Crystal & Space group & Case & Functional & Result & experimental value \\
\hline
monoclinic K₄O₂₀SbV₇ & Pc, No. 7 & - & r2SCAN+U & computed E_g^dir 0.63 eV & - \\
monoclinic BrGdO₄Sb₂ & P2₁/c, No. 14 & - & r2SCAN+rVV10 & crystallographic density D_x 6.51 g/cm³; decomposition energy ΔE_d (compound minus competing phases) -51 meV/atom; atomization energy per atom 5.03 eV atom⁻¹ & - \\
cubic Co₃Hf & Pm-3m, No. 221 & - & PBE & formation enthalpy -0.20 eV atom⁻¹ & - \\
rhombohedral CdO₂Sr & R-3m, No. 166 & - & r2SCANh & computed VBM–CBM gap 3.09 eV & - \\
Li7Pr2C & P2/m & - & r2SCAN+rVV10 & crystallographic density D_x 2.49 g/cm³; decomposition energy ΔE_d (compound minus competing phases) 27 meV/atom; DOS at E_F 0.50 per eV per atom & - \\
La6NiSn2 & Immm & - & r2SCAN & formation enthalpy -0.48 eV atom⁻¹ & - \\
tetragonal B₂CuPS₂ & I-4m2, No. 119 & - & PBE & formation enthalpy -0.29 eV atom⁻¹ & - \\
orthorhombic CuHfRbS₃ & Cmcm, No. 63 & - & HSE06 & computed VBM–CBM gap 1.66 eV & band gap = 1.7 eV (powder, diffuse reflectance) \\
MnIrPt & P4mm & - & r2SCAN & mean atomic volume 14.4 Å3/atom & - \\
monoclinic F₂GaHO & Cc, No. 9 & - & r2SCAN & crystallographic density D_x 4.50 g/cm³; atomization energy per atom 4.19 eV atom⁻¹ & - \\
orthorhombic LiO₄PV & Cmcm, No. 63 & - & r2SCAN+U & computed E_g^dir 3.37 eV & - \\
tetragonal Sn₂Te₄Th & I-42d, No. 122 & - & r2SCAN+rVV10 & crystallographic density D_x 7.28 g/cm³; decomposition energy ΔE_d (compound minus competing phases) 75 meV/atom; atomization energy per atom 4.03 eV atom⁻¹ & - \\
orthorhombic C₃N₂Si₄Zn & Cmc2₁, No. 36 & - & r2SCAN & incompressibility 220 GPa & - \\
tetragonal Br₆K₂Ni & P4/mnc, No. 128 & - & r2SCAN+rVV10 & mean atomic volume 27.9 Å3/atom & - \\
TlAg3Te2 & Pmn21 & - & PBE & computed E_g^dir 0.76 eV & - \\
orthorhombic LaRe₄Si₂ & Cmmm, No. 65 & - & r2SCAN & formation enthalpy -0.47 eV atom⁻¹ & - \\
tetragonal BaF₄Pb & P4/nmm, No. 129 & - & r2SCAN+rVV10 & computed VBM–CBM gap 4.59 eV & - \\
KIF5(HF2) & Amm2 & - & HSE06 & computed E_g^dir 6.32 eV & - \\
trigonal H₆LaNaSr & P3, No. 143 & - & HSE06 & computed E_g^dir 4.55 eV & - \\
orthorhombic F₅MnNa & Immm, No. 71 & - & HSE06 & mean atomic volume 14.0 Å3/atom & - \\
CdSb-type AsZn & - & - & HSE06 & computed VBM–CBM gap 0.90 eV & band gap = 0.9 eV (diffuse reflectance) \\
tetragonal Br₆In₂Ti & P4/mnc, No. 128 & gap: HSE06, wavelength: 589, thickness: 500 & r2SCAN+rVV10 with independent particles and HSE06's gap, at long wavelengths & independent-particle refractive index in the long-wavelength limit 2.49; static birefringence Δn (IPA) 0.010 & - \\
Ba(OH)2·H2O & Pmc21 & - & r2SCAN+rVV10 & mean atomic volume 10.4 Å3/atom & - \\
rhombohedral B₃GeNa & R-3m, No. 166 & - & DD-RSH-CAM with spin-orbit coupling & computed DD-RSH-CAM minimum direct gap minus fundamental gap 0.34 eV & - \\
K2CdPdF6 & P4/mmm & - & r2SCAN & site magnetic moment (max.) 1.23 μB; μ_0M_s 0.00 T; energy advantage of parallel spin alignment over the best alternative arrangement -333 meV per magnetic atom & - \\
YCrO3 & Pnma & - & r2SCAN+U & mean atomic volume 10.9 Å3/atom & - \\
NiCoMnO6 & P312 & - & r2SCAN+U & formation enthalpy -1.09 eV atom⁻¹ & - \\
BiZnO2Cl & P4mm & - & r2SCAN+rVV10 & crystallographic density D_x 6.43 g/cm³; atomization energy per atom 3.74 eV atom⁻¹ & - \\
tetragonal IPtSb & P4₂/mmc, No. 131 & - & r2SCAN+rVV10 & mean atomic volume 29.6 Å3/atom & - \\
orthorhombic F₆FeMn₂ & Cmmm, No. 65 & - & r2SCAN+U & computed VBM–CBM gap 2.69 eV & - \\
orthorhombic Cs₃Pd₆Se₆Te₂ & Amm2, No. 38 & - & r2SCAN & mean atomic volume 32.4 Å3/atom & - \\
BaTi4O9 & Pmmn & - & r2SCAN & mean atomic volume 12.5 Å3/atom & - \\